Simulation summary

| compound | space group | system | method | remark | result | experiment |
|---|---|---|---|---|---|---|
| tetragonal ordered TaZrGe0.5Si0.5 | P4mm | on the lattice of Ta2V2GeSi | PET-MAD-S 1.6 (machine-learned potential) | - | minimum optical phonon frequency ω_min at the Γ point (imaginary modes negative) 97.05 cm⁻¹ | - |
| orthorhombic Zn2MgS2Te | Imm2 | - | PET-OMAD-S (machine-learned potential) | - | incompressibility 58 GPa | - |
| orthorhombic SnInAgTa | Pmmm | - | WC | doubtful: it includes the strain energy of another functional's geometry | formation energy from the elements 0.2 eV/atom | - |
| orthorhombic Mn4Ca2N2AsP | Amm2 | - | DFT (PBEsol) | not the ground state | incompressibility 161 GPa | - |
| SbScSeSTe | Cm | - | rVV10 | doubtful | direction-averaged hole mass m_h (harmonic mean) 0.435 m_0 | - |
| orthorhombic Cs2SeF2Br2Cl2 | Fmmm | - | r2SCAN meta-GGA | - | direction-averaged optical dielectric constant 3.137; directionally averaged long-wavelength refractive index 1.771 | - |
| Ta2O5 | Cmmm | +1.5% shear strain between [001] and [100] | r2SCAN+D3(BJ) | - | theoretical energy gap 2.7 eV | unstrained Ta2O5 (phase not stated): band gap 4.2 eV (300 K) |
| rhombohedral Ta3C2 | R-3m | - | PBEsol+SOC | - | density of states within about 0.2 eV of the Fermi energy 0.295 states/eV per atom | - |
| trigonal BiCdKCl6 | P312 | - | DFT-LDA | - | theoretical E_g (direct) 3.833 eV | - |
| B2 RuV | - | -2% biaxial strain in the (111) plane | HISS | - | mean atomic volume 13 Å³ per atom | unstrained RuV (Pm-3m): volume 13.50 Å³/atom (diffraction) |
| monoclinic Mg3Ge2CN6 | C2/m | - | revTPSS | - | electron effective mass 0.44 m_0 | - |
| orthorhombic CaKCsBrI3 | Imm2 | on the lattice of CsRbCaBrI3 | HISS | - | theoretical energy gap 5.1 eV | - |